Computed values

Q: What does MACE-MPA-0 (machine-learned potential) give for CaCuOTe in Pmmm?
A: The volume is 23 Å³/atom.

Experimentally, unstrained Ta2O5 (Pmmm) has a volume of 12.73 Å³/atom (diffraction).
Q: What does DFT-PBEsol give for Ta2O5 in Pmmn (-2% biaxial strain in the (100) plane)?
A: The volume is 13 Å³/atom.

Experimentally, W (Im-3m) has a volume of 15.85 Å³/atom (diffraction).
Q: What does DFT-PBEsol give for fcc tungsten?
A: The volume is 16 Å³/atom.

In the lab, unstrained Si3N4 (P63/m) shows a volume of 10.40 Å³/atom (295 K, diffraction).
Q: What does PET-OMAD-S (machine-learned potential) give for spinel silicon nitride (ε_biax = -0.8% in the (110) plane)?
A: The volume is 8 Å³/atom.

Task: estimate the Stillinger-Weber (force field) result for Cd₃SSeTe in P3m1.
Answer: volume 29 Å³/atom

Task: estimate the DFT (r2SCAN) result for CdZnTe₂ in Cm (ε_biax = +3% in the (001) plane).
Answer: volume 33 Å³/atom

Task: estimate the DFT-PBE result for Y₄As₂Te₃ in P6̄m2.
Answer: volume 32 Å³/atom

Task: estimate the GFN1-xTB (tight binding) result for GaAl₂P₃ in P3m1 (ε_biax = -0.5% in the (112̄0) plane).
Answer: volume 22 Å³/atom

Task: estimate the DFT-PBEsol result for CuAl₅ in Pmmn (under 4.5 GPa pressure).
Answer: volume 15 Å³/atom

Experiment gives unstrained ZrGeTe (P4/nmm) a volume of 21.42 Å³/atom (diffraction).
Q: What does r2SCAN+rVV10 give for ZrGeTe in P4/nmm (-1.2% uniaxial strain along [001])?
A: The volume is 22 Å³/atom.

Task: estimate the SevenNet-l3i5 (machine-learned potential) result for RuCuAl₄ in I422.
Answer: volume 16 Å³/atom

Task: estimate the DFT (LDA) result for SnCd₃S₄ in P4/mmm.
Answer: volume 20 Å³/atom